Computed values

- BeP₂ in C2/c: DFT-r2SCAN magnetic moment 0.00 μ_B/atom
- La₂Hf₂O₇ in P2₁: DFT-HSE06 formation energy per atom -3.64 eV per atom
- LaPd₂Al₂ (100) surface in P4/nmm: r²SCAN+rVV10 work function 3.96 eV
- elpasolite Cs₂NaTbCl₆: DFT-HSE06 (remark: 4f levels left out) calculated VBM–CBM gap 6.55 eV [experiment: Cs2NaTbCl6 (Fm-3m): optical gap = 5.08 eV (nanostructure, UV-vis absorption)]